First-principles data

HSE06 gives the (010) surface of Sr2ZnNAs in P21/m (8.0 Å film) a theoretical lowest direct bandgap of 1.502 eV.

PBEsol gives the (11-20) surface plane of NbTa₂HfC₄ in R3m (d_slab = 6.3 Å) an electron work function of 4.1 eV.

HSE06 gives CdTlBr₃ in Pnma a volume per atom of 32 Å^3/atom. Experimentally, it has a volume of 29.86 Å³/atom (diffraction).

r2SCAN+D3(BJ) predicts that TaTi₂HfS₂Te₅Se in Pm has a ΔEf of -1.0 eV/atom.

LDA predicts that a neutral Mn vacancy in TiMnO4 in P2/c (24-atom cell) (remark: not the ground state) has a net μ_spin per cell of 5 μB and a maximum atom-resolved spin moment of 2.362 μB.

r2SCAN gives RuV₃Te₆ in R-3 (remark: not the ground state) a net magnetization of 0.6 μB/atom.

r2SCAN gives Mn substituting for Cu (site 1 of 2) in InCu₆Ag in P-6m2 (substitution level 1/18) a unit cell dimension a of 5.365 Å, a c of 4.341 Å, an average of the 12 shortest interatomic distances from the doping site of 2.693 Å and a relative change in volume per atom of 1.263 %.

BEEF-vdW predicts that Li substituting for Si (next to 4 Hf and 4 Si) in HfSi₂ in C2/c (substitution level 1/20) has an average DOS within approximately ±0.4 eV of the Fermi level of 0.234 states/eV per atom.

PBEsol predicts that the (110) surface of LiTiFePt in F-43m (4.2 Å film) (remark: doubtful) has a surface energy per unit area of 1.7 J/m^2.

r2SCAN predicts that Bi substituting for Sb in α-Sb₂Te₃ (substitution level 1/14) (remark: doubtful: it includes the strain energy of another functional's geometry) has a substitutional energy of -0.3 eV.

HSE06 predicts that the (010) surface plane of CrLaSe₃ in Pnma (d_slab = 3.9 Å) has a theoretical energy band gap of 0.7 eV.

r2SCAN gives RhCo₃Mg₄Si₂ in Amm2 an average DOS within approximately ±0.4 eV of the Fermi level of 0.514 states/eV per atom and an enthalpy of mixing ΔH_mix from the P4/mbm end members Mg₂Co₂Si and Mg₂Rh₂Si of 7.478 meV/atom.

r2SCAN gives the (11-20) surface of 15R-ZnS in R3m (5.7 Å film) a mean nearest-neighbour distance of 2.271 Å, a slab thickness between the outermost nuclei of 4.065 Å and a minimum interatomic distance of 2.239 Å.

PBEsol predicts that Al substituting for Fe in NiFe₂W in P4/mmm (substitution level 1/16) has an average DOS within approximately ±0.4 eV of the Fermi level of 0.867 states/eV per atom, a spin polarization near EF of -10.64 %, a net μ_spin per cell of 6.069 μB and a maximum atom-resolved spin moment of 0.994 μB.

SOGGA gives the (10-10) surface plane of Pb₂SrTe₃ in P-3m1 (d_slab = 11.9 Å) an electron affinity χ of 4.0 eV.

HSE06 gives the (100) surface plane of LiNa₂PSe₄ in I-4 (d_slab = 7.1 Å) a surface energy per unit area of 0.2 J/m^2.